Computed values

r2SCAN+D3(BJ) run on In5P4As (space group Imm2) finished: formation energy = -0.4 eV atom⁻¹
GGA-PBEsol run on hcp Fe (space group P63/mmc), ε_biax = -1.5% in the (11-20) plane finished: lowest ω_opt(Γ) (< 0 if imaginary) = 252.5 cm-1
GGA-PBEsol run on Al2Ir (space group C2/m), on the lattice of Al2Cu finished: N(E) within ~0.2 eV of E_F = 0.393 states/eV per atom, isotropically averaged Drude plasma energy = 4.758 eV, mean ρ_0 × λ over crystal directions = 13.31 10⁻¹⁶ Ω m²
r²SCAN run on LaZrGe (space group P4/nmm) finished: lattice parameter a = 4.312 Å, lattice parameter c = 8.303 Å, ρ = 6.512 g/cm³, mean nearest-neighbor separation = 3.006 Å
PET-OMat-S (machine-learned potential) run on Pd2Ag2Al (space group I4/mmm) finished: C44 = 53.94 GPa, isotropic Poisson ratio (VRH) = 0.346, aggregate compressional wave velocity V_P = 4.217 km s⁻¹, isotropic aggregate V_S = 2.046 km s⁻¹, Debye temperature from elastic wave velocities = 271.9 K
LDA run on InGa3P2As2 (space group P3m1) (remark: doubtful: it includes the strain energy of another functional's geometry) finished: formation energy = -0.3 eV atom⁻¹
AM05 run on CuSn5 (space group Cmmm), in the AgSn5 lattice finished: N(E) within ~0.2 eV of E_F = 0.511 states/eV per atom
r²SCAN run on Mg3BN3 (space group P4/mmm), ε_biax = +1% in the (001) plane finished: average volume per atom = 11 A^3/atom [experiment: unstrained Mg3BN3 (P63/mmc): volume = 12.46 Å³/atom (diffraction)]
LDA run on Ba3Ga2O6 (space group I4/mmm) finished: Debye temperature from elastic wave velocities = 380.7 K
vdW-DF3-opt1 run on HfCr2SiC4 (space group P3m1) finished: N(E) within ~0.2 eV of E_F = 0.453 states/eV per atom
GGA-PBEsol run on MgGe2Zn4O7 (space group R3m) finished: average volume per atom = 13 A^3/atom
bond-order (force field) run on wurtzite CdSe (space group P63mc), ε_biax = -0.5% in the (10-10) plane finished: average volume per atom = 27 A^3/atom [experiment: unstrained CdSe (P63mc): volume = 28.05 Å³/atom (diffraction)]
LDA run on PbSn3Te2Se2 (space group Cmmm) finished: compression modulus = 53 GPa
r²SCAN run on RuIrGe2 (space group P4/mmm) finished: calculated bandgap energy = 0.0 eV
GGA-PBEsol run on AgPt5 (space group P4/mmm) finished: average volume per atom = 15 A^3/atom
HSE06 run on Na4Au2PBi (space group Amm2) (remark: without LO-TO splitting) finished: maximum zone-center phonon frequency (no LO-TO splitting) = 314 cm-1